Simulation summary

At the DFT-r2SCAN level, Fe substituting for Rh (next to 3 Pt, 6 Rh and 3 Ru) in Ru7Rh2Pt5 (P3m1) (16.7% Fe) shows a lattice constant a of 2.726 Å, a lattice constant c of 30.89 Å, a mean distance from the doped site to its 12 nearest neighbours of 2.691 Å and a change in volume per atom of -0.211 %.
According to DFT-r2SCAN, Chevrel-phase Mo$_{3}$S$_{4}$ has a lattice constant a of 9.238 Å and a lattice constant c of 10.98 Å. Experiment gives it a = 9.2, c = 10.88 Å (diffraction).
At the DFT-r2SCAN level, trigonal ordered ZnSe$_{0.25}$Te$_{0.75}$ (#156) shows a lattice constant a of 4.240 Å and a lattice constant c of 13.93 Å.
According to r²SCAN+D3(BJ), monoclinic Mo$_{3}$TiS$_{2}$Se$_{6}$ (#8) has a lattice constant a of 26.03 Å, a lattice constant b of 3.299 Å and a lattice constant c of 5.748 Å.